First-principles data

Compound & Space group & System & Functional & Remark & Result & expt. \\
\hline
rhombohedral AgCN & R3m & - & GW (G0W0 from r²SCAN) & - & theoretical bandgap energy 5.80 eV & - \\
tetragonal TiZr2C3 & I4/mmm & - & DFT (r2SCAN) & - & theoretical bandgap energy 0.00 eV & - \\
tetragonal MgCa2NP & P4/mmm & - & DFT-PBEsol & - & softest optical mode frequency at q = 0 (negative if unstable) 12.96 1/cm & - \\
orthorhombic Ni2ZnCa2 & Immm & (100) biaxial strain, ε∥ = +1.6%, ε⊥ = 0 & DFT (r2SCAN) & - & theoretical bandgap energy 0.00 eV & - \\
trigonal PdNaO6Br & P312 & - & hybrid DFT (HSE06) & - & theoretical Eg^dir 3.288 eV & - \\
cubic Ni2Ti & Fd-3m & -0.8% [001] uniaxial strain & DFT (r2SCAN) & without LO-TO splitting & highest optical phonon frequency at Γ 415 1/cm & - \\
CaMgAg4Se8 & I-4 & - & hybrid DFT (HSE06) & doubtful: the average over energy may be far from the value at the Fermi level itself, and can even change the other way & density of electronic states g(E) within roughly 0.4 eV on either side of the Fermi level 0.188 states/eV per atom & - \\
rhombohedral GaS & R-3m & - & PBEsol+D3(BJ) & - & formation energy from the elements -0.73 eV per atom & GaS (P63/mmc): formation enthalpy = -210 kJ/mol (298 K) \\